{"formula": "BaRhBiO₆", "sg": "P312, #149", "case": "neutral Ba self-interstitial, 27 atoms per supercell", "xc": "SCAN+rVV10", "calculated max. energy gap near EF [eV]": 0.690, "calculated E_gap (HOMO-LUMO) [eV]": 0.000}
{"formula": "chalcopyrite cadmium silicon arsenide", "xc": "LDA", "calculated max. energy gap near EF [eV]": 0.553, "calculated E_gap (HOMO-LUMO) [eV]": 0.553, "expt.": "band gap = 1.6 eV"}
{"formula": "scheelite-type scandium vanadate", "case": "Pt atom occupying a vanadium lattice site, 1 of 4 replaced", "xc": "HISS", "remark": "doubtful", "calculated max. energy gap near EF [eV]": 1.945, "expt.": "undoped ScVO4 (I41/amd): optical gap = 3.49 eV (77 K, lowest band of the luminescence excitation spectrum)"}
{"formula": "lithium superoxide", "sg": "P2₁/c, #14", "xc": "LDA", "calculated max. energy gap near EF [eV]": 3.687, "calculated E_gap (HOMO-LUMO) [eV]": 0.215}
{"formula": "NiPtF6", "sg": "R-3", "xc": "HSE06", "calculated max. energy gap near EF [eV]": 4.083, "calculated E_gap (HOMO-LUMO) [eV]": 4.083, "max. atomic spin moment ms [μB]": 1.781}
{"formula": "wurtz-kesterite Li₂ZnSnS₄", "case": "Na atom occupying a Li lattice site (site 1 of 2), 1 of 8 replaced", "xc": "HSE06", "calculated max. energy gap near EF [eV]": 3.404, "calculated E_gap (HOMO-LUMO) [eV]": 3.404, "expt.": "undoped Li2ZnSnS4 (Pc): band gap = 2.87 eV (powder, diffuse reflectance)"}
{"formula": "CaAlB3O7", "sg": "Cmme", "case": "neutral Al vacancy, 48-atom cell", "xc": "DSH", "calculated max. energy gap near EF [eV]": 3.605, "calculated E_gap (HOMO-LUMO) [eV]": 0.000, "total magnetization of the cell [μB]": 3, "max. atomic spin moment ms [μB]": 0.663}
{"formula": "In₂SnSe₃", "sg": "P2₁/m, #11", "xc": "MS2", "calculated max. energy gap near EF [eV]": 0.549, "calculated E_gap (HOMO-LUMO) [eV]": 0.549}
{"formula": "Ba₂BiTaO₆", "sg": "R-3, #148", "case": "C atom occupying an O lattice site, 1 of 18 replaced", "xc": "DSH", "calculated max. energy gap near EF [eV]": 2.154, "calculated E_gap (HOMO-LUMO) [eV]": 2.154, "total magnetization of the cell [μB]": 2, "max. atomic spin moment ms [μB]": 1.309, "expt.": "Ba2BiTaO6 (R-3): band gap = 3.2 eV (film, 40 nm, optical absorption)"}
{"formula": "Pb2CdS3", "sg": "P-3m1", "case": "neutral Pb vacancy, 24-atom cell", "xc": "revPBE0", "calculated max. energy gap near EF [eV]": 1.269}
{"formula": "cubic magnesium germanide", "case": "Se atom occupying a Ge lattice site, 1 of 16 replaced", "xc": "rev-vdW-DF2", "calculated max. energy gap near EF [eV]": 0.211, "calculated E_gap (HOMO-LUMO) [eV]": 0.000, "expt.": "undoped Mg2Ge (Fm-3m): band gap = 0.57 eV (0 K, indirect)"}
{"formula": "NaBe4As3", "sg": "P4/mmm", "case": "neutral H interstitial, 64-atom cell", "xc": "HSE06", "calculated max. energy gap near EF [eV]": 0.682, "calculated E_gap (HOMO-LUMO) [eV]": 0.682, "total magnetization of the cell [μB]": 1}
{"formula": "GaAlSe₃", "case": "2D slab", "xc": "PBEsol", "calculated max. energy gap near EF [eV]": 1.755, "calculated E_gap (HOMO-LUMO) [eV]": 1.755}
{"formula": "Hf₃TiSSe₇", "sg": "P3m1, #156", "xc": "B3PW91", "calculated max. energy gap near EF [eV]": 1.114, "calculated E_gap (HOMO-LUMO) [eV]": 1.114}
{"formula": "SrMg₃SnN₄", "sg": "Cm, #8", "case": "neutral vacancy on the Mg sublattice (site 3 of 3), 27 atoms per supercell", "xc": "M08-HX", "remark": "doubtful", "calculated max. energy gap near EF [eV]": 1.760}
{"formula": "In₅Ga₂As₃Sb₄", "sg": "Cm, #8", "xc": "PBE0", "calculated max. energy gap near EF [eV]": 0.503, "calculated E_gap (HOMO-LUMO) [eV]": 0.503}